Simulation summary

According to r2SCAN+D4, tetradymite-type Sb2SeTe2 (space group R-3m) has a V/N of 31 Å³ per atom. Measurements on it find a volume of 30.32 Å³/atom (302 K, diffraction).